Calculated properties

At the r²SCAN+U level, Lu2CrSbO7 (space group #15) shows an E_form of -2.9 eV atom⁻¹. At the hybrid DFT (HSE06) level, AlMoO3 (space group #8) shows a net spin moment of 0.0 μ_B/atom. According to optB86b-vdW, InSbS3 (space group #11) has a V/N of 26 Å³/atom. According to r²SCAN+rVV10, NaW2O4I4Cl (space group #9) has an E_form of -1.4 eV atom⁻¹. At the DFT (r2SCAN) level, MgZr2N3 (space group I4/mmm) shows a mass density of 5.94 g/cc, an energy relative to competing phases of 23 meV/atom, an atomization energy per atom of 6.30 eV atom⁻¹ and a total DOS at the Fermi energy of 0.17 per eV per atom. According to r²SCAN, of the electrons alone, at long wavelengths, Na3(CN2)(N3) (space group Pm-3m) has an optical birefringence of 0.000 and a refractive index (RI) of 1.585. According to hybrid DFT (HSE06), Ba3(AsO4)2 (space group #166) has a theoretical electronic band gap of 6.3 eV. At the r²SCAN+rVV10 level, AuSnTe (space group #198) shows a mass density of 9.50 g/cc, an energy relative to competing phases of -7 meV/atom, an atomization energy per atom of 3.46 eV atom⁻¹ and a total DOS at the Fermi energy of 0.36 per eV per atom. At the DFT (r2SCAN) level, RbCu2PSe4 (space group #152) shows an E_form of -0.4 eV atom⁻¹. According to DFT (r2SCAN), the (211) surface of Ta2IrB2 (space group P4/mbm) has an electron work function of 4.4 eV. At the hybrid DFT (HSE06) level, Bi4Ta2O11 (space group #2) shows a theoretical minimum direct band gap of 4.14 eV, a mass density of 9.16 g/cc and an energy relative to competing phases of -1 meV/atom. In the lab, Bi4Ta2O11 (phase not stated) shows a density of 9.306 g/cm³ (from XRD lattice parameters). At the r²SCAN+rVV10 level, Y2Bi3Te(102) surface (space group #129) shows a surface formation energy of 0.7 J m⁻². At the hybrid DFT (HSE06) level, Mo2SiS6 (space group P-3m1) shows a theoretical electronic band gap of 1.2 eV. According to DFT (r2SCAN), Bi3Ir8Sb5Se6S2 (space group #146) has a net spin moment of 0.0 μ_B/atom. According to DFT (PBEsol), Ti7Ta3C8 (space group #6) has a V/N of 11 Å³/atom. At the DFT (r2SCAN) level, ScZr3C4 (space group Pm-3m) shows a spin polarization P of the electric current (P < 0 for minority spin) of 0.00 %, a lowest plasma frequency ωp along any direction of 4.92 eV, a free-carrier plasma frequency along the direction where it is highest of 4.92 eV, a ρ0λ of 13.7 10⁻¹⁶ Ω m², a ρλ figure of merit along the optimum axis of 13.7 10⁻¹⁶ Ω m² and a resistivity scaling figure of merit ρ0 × λ (worst axis) of 13.7 10⁻¹⁶ Ω m². According to DFT (r2SCAN), CaNbO2N (space group #26) has a V/N of 12 Å³/atom. At the DFT (r2SCAN) level, Li3W2N4 (space group #187) shows a shear modulus μ of 109 GPa and an elastic modulus (E) of 266 GPa. At the r²SCAN+rVV10 level, Ag2MgGeTe4(11-26) surface (space group #166) shows a surface formation energy of 0.5 J m⁻². At the r²SCAN+rVV10 level, Zn2Ge3Te5 (space group #160) shows an E_form of -0.2 eV atom⁻¹. According to Boltzmann equation in the hybrid HSE06, LaAcAl2O6 (space group #123) (temperature: 300) has an average lattice thermal conductivity at 300 K (HSE06) of 10.5 W/(m·K), a smallest eigenvalue of κ_lat (HSE06, phonon BTE, T = 300 K) of 10.24 W/(m·K), a ratio of maximum to minimum directional lattice thermal conductivity at 300 K from the Boltzmann transport equation with HSE06 of 1.07, a HSE06-BTE average phonon linewidth normalized by frequency at 300 K of 2.20 % and a ratio of coherences' conductivity κC to total lattice thermal conductivity at 300 K (Boltzmann equation, HSE06) of 7.00 %. According to DFT (r2SCAN), AlSiPN4(10-1) surface (space group #11) has an ionization energy of 5.5 eV. According to hybrid DFT (HSE06), CuAu-ordered CuInTe2 (space group P-4m2) (temperature: 300) has a lattice contribution to the thermal conductivity at 300 K, maximum over all directions (Boltzmann transport, HSE06) of 8.11 W/(m·K), a mean phonon thermal conductivity κph at 300 K for isotopically pure material (Boltzmann transport, HSE06) of 7.66 W/(m·K), a 4ph share of heat-carrying phonon scattering at T = 300 K in HSE06 of 18 %, a cutoff MFP giving half of the total lattice thermal conductivity at 300 K by the BTE with the HSE06 hybrid functional of 89.4 nm, a BTE-calculated a-axis lattice thermal conductivity κL at T = 300 K at the HSE06 level of 8.11 W/(m·K) and a phononic thermal conductivity κph parallel to the crystallographic b axis at 300 K from the BTE at the HSE06 level of 8.11 W/(m·K). Measurements on CuInTe2 (chalcopyrite, I-42d) find a thermal conductivity of 4.9 W/(m K) (300 K). At the DFT (r2SCAN) level, TaV2 Laves phase (space group #227) shows a V/N of 15 Å³/atom. When it is measured, the volume is 15.29 Å³/atom (diffraction).